{"formula": "CuPdF6", "sg": "P-1, #2", "xc": "r²SCAN", "G [GPa]": 25, "E-modulus [GPa]": 64}
{"formula": "RbNaLi4Sb2", "sg": "R-3m, #166", "xc": "r²SCAN", "G [GPa]": 16, "E-modulus [GPa]": 37}
{"formula": "CdPoO3", "sg": "Cc, #9", "xc": "r²SCAN+rVV10", "total magnetic moment per atom [μB/atom]": 0.00}
{"formula": "NaHF2", "sg": "P63/mmc", "xc": "HSE", "computed energy band gap [eV]": 7.96}
{"formula": "K2Pd2Sn", "sg": "Immm, #71", "xc": "r²SCAN", "formation energy from the elements [eV/atom]": -0.24}
{"formula": "LiBaLaBeO4", "sg": "Cmc21", "xc": "GGA-PBE", "formation energy from the elements [eV/atom]": -2.61}
{"formula": "BaNiF6", "sg": "R-3", "xc": "a learned potential, on a structure that the potential relaxed and DFT didn't", "MLIP-relaxed volume (no DFT relaxation) [Å³ per atom]": 13.42, "ΔEf with both energy and relaxation from an ML potential instead of DFT [eV/atom]": -2.588, "ML-potential decomposition energy (negative if stable, structure relaxed by the potential and not by DFT) [meV atom⁻¹]": 32}
{"formula": "AlWO4", "sg": "C2/m, #12", "xc": "r²SCANh", "formation energy from the elements [eV/atom]": -2.59}
{"formula": "LaPdAuSn2", "sg": "P4/nmm, #129", "xc": "r²SCAN", "bulk modulus B [GPa]": 90}
{"formula": "half-Heusler ZrPdSn", "xc": "the RPA on formation and cohesion (on PBEsol's orbitals)", "remark": "from hcp Zr and white Sn", "ΔEf^RPA [eV/atom]": -0.90}
{"formula": "Mg2FeO4", "sg": "C2/m, #12", "xc": "r²SCAN+U", "formation energy from the elements [eV/atom]": -2.30}
{"formula": "K2Li2PbO4", "sg": "P-1, #2", "xc": "r²SCAN", "total magnetic moment per atom [μB/atom]": 0.00}
{"formula": "Li2AlMoO4", "sg": "R-3m, #166", "xc": "HSE", "density ρ [g/cm³]": 4.98}
{"formula": "Yb4Ir7Sb6", "sg": "Im-3m, #229", "xc": "GGA-PBE", "largest site-resolved magnetic moment [μB]": 0.17, "saturation magnetisation μ_0M_s [T]": 0.02, "Fermi-level spin polarization magnitude [%]": 52, "magnetic energy difference ΔE = E_other − EFM (lowest-energy other order) [meV per magnetic atom]": 1}
{"formula": "Al3PSe3", "sg": "Amm2", "xc": "r²SCAN", "V/N [Å³ per atom]": 23.4}
{"formula": "Ru2VSb", "sg": "I4/mmm, #139", "case": "spin polarization neglected", "xc": "r²SCAN", "density ρ [g/cm³]": 10.46, "cohesive energy [eV/atom]": 5.10, "electronic DOS g(EF) [per eV per atom]": 0.588}
{"formula": "KLaO2", "sg": "P6_3/mmc, #194", "xc": "r²SCAN", "V/N [Å³ per atom]": 17.9, "measured": "KLaO2 (R-3m): volume 18.49 Å³/atom (diffraction)"}
{"formula": "LaNCl", "sg": "C2/m, #12", "xc": "r²SCAN+rVV10", "V/N [Å³ per atom]": 21.7}
{"formula": "V3Cr13", "sg": "Pm-3m, #221", "xc": "GGA-PBE", "computed energy band gap [eV]": 0.00}
{"formula": "Cs2PbHgCl6", "sg": "Fm-3m, #225", "xc": "r²SCAN+rVV10", "bulk modulus B [GPa]": 32}
{"formula": "Nb5Ga3", "sg": "I4/mcm, #140", "case": "double counting: fixed, kelvin: 600", "xc": "PBEsol+DMFT at 600 K with a fixed double counting, paramagnetic", "DMFT spectral gap in the paramagnetic state [eV]": 0.0, "DMFT mass enhancement 1/Z": 1.1, "linear specific-heat coefficient γ (DMFT, per f.u.) [mJ/(mol K²)]": 12.6, "largest PM-state long-lived site magnetic moment along one axis calculated with DMFT [μB]": 0.1, "maximum root-mean-square z component of the instantaneous local moment in DMFT [μB]": 1.74, "measured": "Nb5Ga3 (tetragonal, I4/mcm): band gap 0 eV (a metal, no gap)"}
{"formula": "LaTl", "sg": "Cmcm, #63", "case": "spin polarization neglected", "xc": "r²SCAN", "formation energy from the elements [eV/atom]": -0.53}
{"formula": "Li9Sm3Hg4", "sg": "C2, #5", "xc": "r²SCAN", "remark": "4f moments left out", "total magnetic moment per atom [μB/atom]": 0.00}
{"formula": "B8O11Cl2", "sg": "Cmc21", "xc": "r²SCAN", "density ρ [g/cm³]": 2.93, "energy above the convex hull of competing phases [meV atom⁻¹]": 41, "cohesive energy [eV/atom]": 6.29}